* YTe₃ in #63: RPBE (remark: it relaxed far from the starting structure) formation energy per atom -0.90 eV atom⁻¹
* Mn2Al3Si3O11(OH)3 in P21/m: DFT (PBE) bulk modulus K 125 GPa
* tetragonal rutile SnO₂: r2SCAN+rVV10 length of lattice vector a 4.745 Å, lattice parameter c 3.199 Å [experimental value: a = 4.74, c = 3.19 Å (rutile)]
* rhombohedral Bi in R-3m: DFT (PBE) volume per atom 36.9 A^3/atom [experimental value: volume 34.99 Å³/atom (4 K, diffraction)]
* rock-salt EuS in #225: r2SCAN+D3 (remark: the same as its TO mode, since it is a metal in this method) LO phonon frequency at Γ 205 cm-1 [experimental value: zone-centre LO phonon 266 cm⁻¹ (approximate value)]
* SrHI₃O₉ in #14, structure relaxed at the r²SCAN level: DD-r2SCANH with spin-orbit coupling theoretical energy band gap 5.75 eV
* SiI4 in Pa-3: revPBE (remark: it relaxed far from the starting structure) theoretical energy band gap 2.94 eV
* Ti₂InC MAX phase: LAK (remark: the same as without the splitting, since it is a metal in LAK) frequency of the highest optical mode at Γ with LO–TO splitting 632 cm-1